Computed values

| compound | symmetry | system | method | remark | result | lab value |
|---|---|---|---|---|---|---|
| Cd₃SSeTe | Imm2, no. 44 | - | Stillinger-Weber (force field) | - | lowest zone-center optical phonon frequency (negative if imaginary) 74.23 cm⁻¹ | - |
| Ir₁₁Ni | P6̄m2, no. 187 | at 6 GPa | PET-OMAD-S (machine-learned potential) | - | lowest zone-center optical phonon frequency (negative if imaginary) 29.83 cm⁻¹ | - |
| Mg₄NbO₈Sc | I4̄, no. 82 | - | SevenNet-l3i5 (machine-learned potential) | - | lowest zone-center optical phonon frequency (negative if imaginary) 107.8 cm⁻¹ | - |
| 2H-AlP | - | +1% strain applied along the [11̄00] axis | PBEsol | - | lowest zone-center optical phonon frequency (negative if imaginary) 98.81 cm⁻¹; mean electronic dielectric constant ε∞ 8.396; directionally averaged long-wavelength refractive index 2.898 | unstrained AlP (zinc-blende, F-43m): electronic permittivity 7.5; unstrained AlP (zincblende, F-43m): refractive index 3 (at 500 nm) |
| As₂MgSi | Pna2₁, no. 33 | - | PET-OMat-S (machine-learned potential) | - | lowest zone-center optical phonon frequency (negative if imaginary) 58.03 cm⁻¹ | - |
| D03-ordered AlFe₃ | - | at 5 GPa | r²SCAN | doubtful | lowest zone-center optical phonon frequency (negative if imaginary) 195.0 cm⁻¹ | - |
| InN₃Y₂ | Immm, no. 71 | - | PBEsol | - | lowest zone-center optical phonon frequency (negative if imaginary) 102.7 cm⁻¹ | - |
| cubic O₃SrZr | - | - | rigid-ion Morse (force field) | - | lowest zone-center optical phonon frequency (negative if imaginary) 93.05 cm⁻¹ | - |
| Bi₂O₃ | Fd3̄m, no. 227 | - | LDA | - | lowest zone-center optical phonon frequency (negative if imaginary) 45.39 cm⁻¹ | - |
| Ga5AlSb6 | P31m | - | PET-OMat-S (machine-learned potential) | - | lowest zone-center optical phonon frequency (negative if imaginary) 41.78 cm⁻¹ | - |
| ordered In₂S₂.₅Se₀.₅ | C2, no. 5 | -0.5% strain applied along the [100] axis | PET-OMAD-S (machine-learned potential) | - | lowest zone-center optical phonon frequency (negative if imaginary) 55.82 cm⁻¹ | - |
| ordered Al₀.₅Ga₀.₅N | P4/mmm, no. 123 | -0.5% strain applied along the [110] axis | PBE+D3(BJ) | - | lowest zone-center optical phonon frequency (negative if imaginary) 222.8 cm⁻¹; mean electronic dielectric constant ε∞ 6.482 | Al0.5Ga0.5N (alloy, P63mc): electronic permittivity 4.4 (film, in the basal plane, infrared ellipsometry) |
| Ba₂O₆SnTi | Fm3̄m, no. 225 | at 4 GPa | PET-OMat-S (machine-learned potential) | - | lowest zone-center optical phonon frequency (negative if imaginary) 123.8 cm⁻¹ | - |
| GaAlSbBi | P3m1 | +1.5% biaxial strain in the (0001) plane | PBE | - | lowest zone-center optical phonon frequency (negative if imaginary) 33.84 cm⁻¹ | - |
| PdTe₂ | P3̄m1, no. 164 | at 8 GPa | r²SCAN | - | lowest zone-center optical phonon frequency (negative if imaginary) 91.66 cm⁻¹ | - |
| AlGaInP₃ | P3m1, no. 156 | - | GFN1-xTB (tight binding) | - | lowest zone-center optical phonon frequency (negative if imaginary) 50.20 cm⁻¹ | - |
| Cd4HgTe5 | Imm2 | - | LDA | - | lowest zone-center optical phonon frequency (negative if imaginary) 21.46 cm⁻¹ | - |
| CdSeSnTe | R3m, no. 160 | - | PET-OMAD-S (machine-learned potential) | - | lowest zone-center optical phonon frequency (negative if imaginary) 63.46 cm⁻¹ | - |
| N₄Nb₂TaZr | P6̄m2, no. 187 | - | rev-vdW-DF2 | - | lowest zone-center optical phonon frequency (negative if imaginary) 94.27 cm⁻¹ | - |
| SSeSn | - | sheet | PBEsol | - | lowest zone-center optical phonon frequency (negative if imaginary) -104.5 cm⁻¹ | - |
| 1T-HfSe2 | P-3m1 | -0.8% biaxial strain in the (0001) plane | optB88-vdW | - | lowest zone-center optical phonon frequency (negative if imaginary) 92.61 cm⁻¹ | - |
| beta-Sn | - | - | r²SCAN | - | lowest zone-center optical phonon frequency (negative if imaginary) 48.44 cm⁻¹ | - |
| Ag₃Bi | Pm3̄m, no. 221 | - | SevenNet-l3i5 (machine-learned potential) | - | lowest zone-center optical phonon frequency (negative if imaginary) 43.69 cm⁻¹ | - |
| half-Heusler LiMgP | F4̄3m, no. 216 | ε = +1% along [110], all other strain components zero | PBEsol | - | lowest zone-center optical phonon frequency (negative if imaginary) 298.6 cm⁻¹; mean electronic dielectric constant ε∞ 7.039; directionally averaged long-wavelength refractive index 2.653 | - |